Crystal & Space group & System & Functional & Remark & Result & observed \\
\hline
BiSc$_3$Se$_6$ & #6 & - & rVV10 & - & lowest zone-center optical phonon frequency (negative if imaginary) 49.48 1/cm & - \\
LiTaIrIn & #216 & - & r2SCAN50 & - & calculated E$_g$ 3.73 eV & - \\
Fe$_6$Co$_4$NiPt & #12 & - & PET-OMat-S (machine-learned potential) & without LO-TO splitting & highest optical phonon frequency at Γ 291 1/cm & - \\
Si6CSn2Ge3 & C2 & +1.6% biaxial strain in the (001) plane & SCAN & doubtful: the gap is so narrow that the bands may be crossed or inverted & calculated smallest direct gap 0.064 eV & - \\
BaAg$_2$O$_2$ & #141 & - & r²SCAN & - & calculated E$_g$ 2.17 eV & - \\
Ag$_2$O$_3$ & #43 & - & PBEsol & without LO-TO splitting & highest optical phonon frequency at Γ 577 1/cm & - \\
BaP2B2O7 & R-3m & - & PBEsol & - & mean atomic volume 12.0 Å³/atom & - \\
Al$_4$AsS$_3$ & #139 & - & optB86b-vdW & - & density of states N(E) averaged over approximately E$_F$ ± 0.4 eV 0.316 states/eV per atom & - \\
ordered MgS$_{0.6}$Se$_{0.2}$Te$_{0.2}$ & #44 & P = 0.5 GPa & r2SCAN+D3(BJ)-ATM & - & mean electronic dielectric constant ε$_∞$ 4.175; static refractive index n(0) averaged over directions 2.043 & - \\
Ag$_6$As$_2$O$_6$SeS & #146 & - & r²SCAN & - & cell parameter a 8.808 angstrom; c lattice constant 12.51 angstrom; density 5.949 g/cm³; ⟨d$_{NN}$⟩ 1.927 angstrom & - \\
Nb2Hf2GeSi & P4mm & on the lattice of Nb2Ti2GeSi & LDA & - & density of states N(E) averaged over approximately E$_F$ ± 0.2 eV 0.524 states/eV per atom & - \\
In$_6$GaSbAs$_6$ & #160 & - & HSE06 & doubtful: the gap is so narrow that the bands may be inverted & conduction-band effective mass 0.02 mₑ & - \\
B$_2$Al$_2$PAs$_3$ & #8 & - & r²SCAN & - & mean atomic volume 17.7 Å³/atom & - \\
BiInSb2Se6 & Imm2 & - & PET-OMAD-S (machine-learned potential) & without LO-TO splitting & highest optical phonon frequency at Γ 172 1/cm & - \\
Ta$_4$AuSiC$_2$ & #187 & - & PBEsol & - & lowest zone-center optical phonon frequency (negative if imaginary) 65.15 1/cm; ab-plane electron-phonon resistivity at 300 K 32.63 uOhm cm; ρ$_c$ (phonon-limited, 300 K) 74.15 uOhm cm; electron-phonon coupling constant λ 0.581; mean free path of electrons at 300 K 4.090 nm & - \\
orthorhombic ZnBaTe2O7 & Ama2, #40 & at 7.5 gigapascals & r2SCAN+D3(BJ)-ATM & - & mean electronic dielectric constant ε$_∞$ 4.135; static refractive index n(0) averaged over directions 2.034 & - \\
ordered Sc$_3$Al$_{0.5}$Ga$_{0.5}$Si$_2$ & #12 & - & PBEsol & - & density of states N(E) averaged over approximately E$_F$ ± 0.4 eV 0.554 states/eV per atom; G$_H$ 62.73 GPa; Young's modulus (Voigt–Reuss–Hill average) 155.0 GPa; highest Gamma-point phonon wavenumber of the calculated cell 394.5 1/cm; formation energy referenced to the Immm phases of Sc$_3$AlSi$_2$ and Sc$_3$GaSi$_2$ 0.069 meV/atom; Poisson's ratio (Hill) 0.236 & - \\
AgTi$_4$ & #139 & - & r²SCAN & - & mean atomic volume 17.2 Å³/atom & - \\
LaMgPtGe$_2$ & #119 & at the lattice parameters of SrMgPtGe$_2$ & r²SCAN & - & ρ × λ parallel to the c axis 22.52 10⁻¹⁶ Ω m² & - \\
RbTlHfF6 & P312 & - & vdW-DF3-opt2 & - & mean atomic volume 20.9 Å³/atom & - \\
TiPd$_3$ & #139 & - & OFR2 & - & mean atomic volume 14.6 Å³/atom & TiPd3 (Pm-3m): volume 13.94 Å³/atom (diffraction) \\
TiSnSe4 & C2/m & -1.2% biaxial strain in the (100) plane & r2SCAN+D3(BJ) & - & mean atomic volume 24.2 Å³/atom & - \\
Nb$_2$Al & #69 & - & PBEsol & - & density of states N(E) averaged over approximately E$_F$ ± 0.2 eV 0.803 states/eV per atom; ⟨v$_F$⟩ 4.277 10⁵ m/s; Drude plasma energy ħω_p averaged over directions 5.532 eV; product of resistivity and electron mean free path, averaged over directions 8.866 10⁻¹⁶ Ω m² & - \\
ordered Sr$_{0.5}$Ca$_{0.5}$FBr & #2 & - & PBEsol & - & mean atomic volume 25.3 Å³/atom & - \\
GaAl3PNAs2 & Cm & - & r²SCAN & - & mean atomic volume 18.5 Å³/atom & - \\
ordered In$_{1.5}$Ga$_{1.5}$N$_2$Sb & #156 & - & PET-MAD-S 1.6 (machine-learned potential) & - & ΔH$_f$ -0.07 eV atom⁻¹ & - \\
Li4NCl & R-3m & +1% biaxial strain in the (0001) plane & GLLB-SC & doubtful & directional harmonic mean hole mass ⟨1/m$_h$*⟩⁻¹ 1.233 mₑ & - \\
Cu$_2$TlAlS$_3$Se & #1 & - & r²SCAN & - & lowest zone-center optical phonon frequency (negative if imaginary) 61.76 1/cm & - \\
HfV$_2$SSe$_5$ & #156 & - & PBEsol & - & density of states N(E) averaged over approximately E$_F$ ± 0.2 eV 0.417 states/eV per atom; spin polarization ratio near the Fermi energy 66.67 %; maximum local spin moment 1.484 μB & - \\
beta-MoGe$_2$ & - & uniaxial [100] strain of -2.4% & PBEsol & - & lowest zone-center optical phonon frequency (negative if imaginary) 195.4 1/cm & - \\
MgHf$_2$C & #166 & - & LDA (VWN) & - & density of states N(E) averaged over approximately E$_F$ ± 0.2 eV 0.472 states/eV per atom; ⟨v$_F$⟩ 3.572 10⁵ m/s & - \\
ordered BeS$_{0.2}$Te$_{0.8}$ & #160 & - & HSE06 & - & ΔH$_f$ -0.57 eV atom⁻¹ & - \\